Calculated properties

| formula | symmetry | case | method | remark | computed E_g^dir [eV] | experiment |
|---|---|---|---|---|---|---|
| In₃GaSe₂S₂ | P3m1 | +3% equibiaxial strain in (0001), other strain components zero | PBE+D3 | - | 0.394 | - |
| cadmium mercury bromide CdHgBr₄ | - | two-dimensional crystal, uniaxial ΔL/L_0 = +1.6% along the in-plane direction orthogonal to a shortest lattice vector | HSE06@PBE | - | 3.218 | - |
| aluminum nitride AlN | - | (0001) biaxial strain, ε = -1.6% | HSE06 | - | 6.101 | unstrained AlN (P63mc): band gap 6.19 eV (7 K) |
| LuSi2NbO8 | I-4m2 | - | HSE06@PBE | - | 5.165 | - |
| sodium zinc phosphide NaZnP | P4/nmm | uniaxial strain ∥ [001]: +3% | PBE+D3 | - | 0.942 | - |
| corundum-type In₂O₃ | R-3c | (0001) biaxial strain, ε = -1% | PBE | - | 1.317 | unstrained In2O3 (cubic, Ia-3): band gap 2.8 eV (direct) |
| 4H-SiC | P6₃mc | relaxed from P63mc polymorph 1 | HSE06+D3(BJ) | - | 4.421 | SiC (3C, F-43m): smallest direct gap 6.0 eV (298 K) |
| Ge₆SeTe₅ | Cm | (001) biaxial strain, ε = +1% | WC | - | 0.656 | - |
| Sn₂Ge₂Se₃Te | Pm | [010]–[001] shear strain: +1.12% | GW (G0W0@PBE) | doubtful: the k-points may have missed a band edge, or a crossing of bands | 0.966 | - |
| Mo₂SSe₂Te | Pm | uniaxial strain ∥ [010]: -1% | HSE06@PBE | - | 1.381 | - |
| WMoS4 | P-6m2 | - | HSE06@PBE | - | 1.940 | Mo0.5W0.5S2 (alloy, P63/mmc): smallest direct gap 1.86 eV (300 K, A exciton transition energy, exciton binding not added) |
| BiPF₁₀ | P-1 | (010) biaxial strain, ε = +2% | HSE06@PBE | - | 3.930 | - |
| tantalum niobium oxide Ta₃NbO₁₀ | Amm2 | - | PBE0@PBE | - | 5.358 | - |
| InAlN2 | R3m | - | PBE0 | - | 2.170 | Al0.5In0.5N (alloy, wurtzite, P63mc): optical gap 2.56 eV (film, sputtered on sapphire, degenerate n-type 10^20-10^21 cm-3, Burstein-Moss shifted) |
| AgNbN2 | R-3m | on the lattice of NaNbN2 | PBE | - | 0.961 | - |
| wurtzite AlSb | - | (10-10) biaxial strain, ε = -0.75% | HSE06@PBE | - | 1.510 | unstrained AlSb (F-43m): smallest direct gap 2.3 eV (300 K) |